[MACE-MPA-0 (machine-learned potential)] cubic HgPd3C [Pm-3m]: formation energy = 0.20 eV/atom
[DFT-PBE] Cu [Fd-3m]: volume = 12.8 Å³/atom [experiment: Cu (Fm-3m): volume = 11.81 Å³/atom (diffraction)]